PBEsol run on indium gallium arsenide (InGaAs₂) [Cm, #8], under biaxial strain of -2% in the (001) plane finished: lattice parameter along the a axis = 17.70 Å, b = 4.069 Å, unit-cell parameter c = 8.441 Å, crystallographic density D_x = 5.626 g cm⁻³, average nearest-neighbor distance ⟨d_NN⟩ = 2.477 Å, shortest In–neighbor distance in the first coordination shell = 2.572 Å
PBE+U run on lutetium cobalt fluoride (LuCoF₆) [P4₂/mcm, #132] finished: lattice parameter along the a axis = 4.827 Å, unit-cell parameter c = 8.045 Å
PBE run on NbW6 [C2/m], +2% biaxial strain in the (001) plane finished: lattice parameter along the a axis = 18.78 Å, b = 4.612 Å, unit-cell parameter c = 2.724 Å, crystallographic density D_x = 16.92 g cm⁻³, average nearest-neighbor distance ⟨d_NN⟩ = 2.724 Å, shortest Nb–neighbor distance in the first coordination shell = 2.724 Å
PBEsol run on tantalum tungsten sulfide (TaWS₄), ultrathin sheet finished: lattice parameter along the a axis = 3.231 Å, b = 5.613 Å, average nearest-neighbor distance ⟨d_NN⟩ = 2.414 Å, vertical height h between the lowest and highest atoms = 3.121 Å, shortest Ta–neighbor distance in the first coordination shell = 2.435 Å, maximum distance from Ta to its first-shell neighbors = 2.456 Å
PBEsol run on SnHfO3, sheet finished: lattice parameter along the a axis = 5.378 Å, average nearest-neighbor distance ⟨d_NN⟩ = 2.090 Å, vertical height h between the lowest and highest atoms = 4.372 Å
PBE run on intermetallic Ir₅Sn₇ [I4mm, #107], under biaxial strain of -3% in the (001) plane finished: lattice parameter along the a axis = 8.405 Å, unit-cell parameter c = 6.713 Å, crystallographic density D_x = 12.55 g cm⁻³, average nearest-neighbor distance ⟨d_NN⟩ = 2.629 Å, shortest Sn–neighbor distance in the first coordination shell = 2.576 Å, maximum distance from Sn to its first-shell neighbors = 3.356 Å
PBE run on dysprosium cobalt aluminum sulfide (Dy₃CoAlS₇) [P6₃, #173] finished: lattice parameter along the a axis = 9.511 Å, unit-cell parameter c = 6.157 Å
PBE run on Rb₄Si₂GeCS₂ [Cm, #8] finished: lattice parameter along the a axis = 14.44 Å, b = 5.956 Å, unit-cell parameter c = 7.415 Å, crystallographic density D_x = 3.126 g cm⁻³, average nearest-neighbor distance ⟨d_NN⟩ = 2.561 Å, β (conventional cell) = 114.3 deg
PBEsol run on Ta2O5 [Pbam] finished: lattice parameter along the a axis = 5.703 Å, b = 11.96 Å, unit-cell parameter c = 3.572 Å, crystallographic density D_x = 6.024 g cm⁻³, average nearest-neighbor distance ⟨d_NN⟩ = 1.864 Å, minimum nearest-neighbour distance for Ta = 1.821 Å; vs experiment: Ta2O5 (phase not stated): density = 7.8 g/cm³
PBE+U run on Na₃SbNi₂O₆ [C2/m, #12] finished: lattice parameter along the a axis = 5.368 Å, b = 9.293 Å, unit-cell parameter c = 5.691 Å, β (conventional cell) = 108.3 deg
PBEsol run on titanium silicide (TiSi) [Cmmm, #65] finished: lattice parameter along the a axis = 3.615 Å, b = 4.126 Å, unit-cell parameter c = 3.785 Å, crystallographic density D_x = 4.468 g cm⁻³, average nearest-neighbor distance ⟨d_NN⟩ = 2.617 Å, shortest Si–neighbor distance in the first coordination shell = 2.617 Å; vs experiment: TiSi (FeB type, Pnma): density = 4.34 g/cm³
r2SCAN run on Pt₄Pd₂GeSi₂ [Immm, #71], under uniaxial strain of +1.5% in the [010] direction finished: lattice parameter along the a axis = 3.908 Å, b = 4.021 Å, unit-cell parameter c = 18.17 Å, crystallographic density D_x = 13.05 g cm⁻³, average nearest-neighbor distance ⟨d_NN⟩ = 2.467 Å, shortest Ge–neighbor distance in the first coordination shell = 2.529 Å
PBE run on intermetallic Au₃Cd [Pm-3m, #221], pressurized to 3 GPa finished: lattice parameter along the a axis = 4.177 Å, crystallographic density D_x = 16.02 g cm⁻³, average nearest-neighbor distance ⟨d_NN⟩ = 2.954 Å, shortest Cd–neighbor distance in the first coordination shell = 2.954 Å, maximum distance from Cd to its first-shell neighbors = 2.954 Å, volume strain ε_V = -2.364 %
PBEsol run on indium gallium oxide (InGaO₃) [R3c, #161], under uniaxial strain of +4.5% in the [0001] direction finished: lattice parameter along the a axis = 5.213 Å, unit-cell parameter c = 14.42 Å, crystallographic density D_x = 6.825 g cm⁻³, average nearest-neighbor distance ⟨d_NN⟩ = 1.983 Å, shortest Ga–neighbor distance in the first coordination shell = 1.948 Å, maximum distance from Ga to its first-shell neighbors = 2.141 Å
LDA run on K2PtSeS [Pmmm], -2.4% biaxial strain in the (001) plane finished: lattice parameter along the a axis = 3.564 Å, b = 6.844 Å, unit-cell parameter c = 9.485 Å, crystallographic density D_x = 5.517 g cm⁻³, average nearest-neighbor distance ⟨d_NN⟩ = 2.701 Å, shortest Pt–neighbor distance in the first coordination shell = 2.344 Å
PBE run on RuSbAs [Pmn2₁, #31] finished: lattice parameter along the a axis = 3.123 Å, b = 6.499 Å, unit-cell parameter c = 5.751 Å, crystallographic density D_x = 8.470 g cm⁻³, average nearest-neighbor distance ⟨d_NN⟩ = 2.535 Å, shortest As–neighbor distance in the first coordination shell = 2.478 Å; vs experiment: RuSbAs (loellingite, Pnnm): density = 8.45 g/cm³ (298 K)
PBE run on ZrTiGeSi₃ [C2, #5], under biaxial strain of -2% in the (001) plane finished: lattice parameter along the a axis = 4.927 Å, b = 8.426 Å, unit-cell parameter c = 5.083 Å, crystallographic density D_x = 5.316 g cm⁻³, average nearest-neighbor distance ⟨d_NN⟩ = 2.625 Å, shortest Ti–neighbor distance in the first coordination shell = 2.651 Å
PBE run on cubic Hf₃N₄ [I-43d, #220] finished: lattice parameter along the a axis = 6.710 Å, crystallographic density D_x = 13.00 g cm⁻³, average nearest-neighbor distance ⟨d_NN⟩ = 2.208 Å, shortest N–neighbor distance in the first coordination shell = 2.208 Å, maximum distance from N to its first-shell neighbors = 2.617 Å; vs experiment: a = 6.702 Å (powder), density = 13.06 g/cm³ (cubic (c-Hf3N4))
PBEsol run on titanium niobium chloride (TiNbCl₆) [Fm-3m, #225] finished: lattice parameter along the a axis = 9.522 Å, crystallographic density D_x = 2.719 g cm⁻³, average nearest-neighbor distance ⟨d_NN⟩ = 2.370 Å, shortest Cl–neighbor distance in the first coordination shell = 2.367 Å, maximum distance from Cl to its first-shell neighbors = 2.394 Å
PBEsol run on beryllium zinc telluride (BeZnTe₂) [P3m1, #156] finished: lattice parameter along the a axis = 4.115 Å, unit-cell parameter c = 6.813 Å, crystallographic density D_x = 5.477 g cm⁻³, average nearest-neighbor distance ⟨d_NN⟩ = 2.487 Å
PBE run on intermetallic MnFe₂ [Fmmm, #69], under biaxial strain of +1.6% in the (010) plane finished: lattice parameter along the a axis = 2.841 Å, b = 3.925 Å, unit-cell parameter c = 12.26 Å, crystallographic density D_x = 8.092 g cm⁻³, average nearest-neighbor distance ⟨d_NN⟩ = 2.423 Å, shortest Fe–neighbor distance in the first coordination shell = 2.423 Å
PBE run on HoFe2Al2Ge [P6/mmm] finished: lattice parameter along the a axis = 8.980 Å, unit-cell parameter c = 4.067 Å
PBEsol run on sodium lithium hydride (NaLi₂H₃) [P-3m1, #164] finished: lattice parameter along the a axis = 3.026 Å, unit-cell parameter c = 7.427 Å, crystallographic density D_x = 1.125 g cm⁻³, average nearest-neighbor distance ⟨d_NN⟩ = 2.110 Å, shortest Li–neighbor distance in the first coordination shell = 2.075 Å, maximum distance from Li to its first-shell neighbors = 2.081 Å
PBEsol run on barium strontium zirconium oxide (BaSrZr₂O₆) [P4/mmm, #123], under biaxial strain of -1.5% in the (001) plane finished: lattice parameter along the a axis = 4.095 Å, unit-cell parameter c = 8.377 Å, crystallographic density D_x = 5.950 g cm⁻³, average nearest-neighbor distance ⟨d_NN⟩ = 2.226 Å, shortest Sr–neighbor distance in the first coordination shell = 2.887 Å, maximum distance from Sr to its first-shell neighbors = 2.896 Å